Calculations on Ge₂TeSe in Pm with r2SCAN yield a volume of 26.3 Å³/atom. Calculations on Al₃MgLa₂ in R3̄m with r2SCAN+rVV10 yield a volume of 23.3 Å³/atom. Calculations on Al₂BeSiN₄ in Pmn2₁ with r2SCAN yield a volume of 9.4 Å³/atom. With r2SCAN+U, we obtain for Ba7Cu24CoO32 in Fmm2 a volume of 14.6 Å³/atom. With r2SCAN, we obtain for cubic TiS₂ a volume of 19.7 Å³/atom. In the lab, TiS2 (C2/m) shows a volume of 39.12 Å³/atom (diffraction). With LDA, we obtain for CdBe₄Pt₅ in P4/mmm a volume of 12.0 Å³/atom. With r2SCAN, we obtain for Cd₂GeSiP₄ in I4̄ a volume of 21.8 Å³/atom. Calculations on Heusler Ni₂LiGe with r2SCAN yield a volume of 11.1 Å³/atom. With r2SCAN+U, we obtain for TiMn₇Ba₁₆O₃₂ in C2/m a volume of 14.7 Å³/atom. Calculations on Al₆Ga₂Co in P6̄2m with r2SCAN yield a volume of 15.6 Å³/atom. Calculations on BiSc₂S in R3̄m with r2SCAN yield a volume of 21.9 Å³/atom. Calculations on GdB in Cmcm with r2SCAN+rVV10 yield a volume of 18.8 Å³/atom. With r2SCAN, we obtain for GaY₇Lu₈O₂₄ in P3̄m1 a volume of 14.3 Å³/atom. With r2SCAN, we obtain for Sn₃PtK in I4mm a volume of 26.9 Å³/atom. With PBEsol, we obtain for ZrHf₃N₄ in P6₃/mmc a volume of 11.5 Å³/atom. Calculations on Ga11TiSe30 in P1 with r2SCAN+rVV10 yield a volume of 25.1 Å³/atom.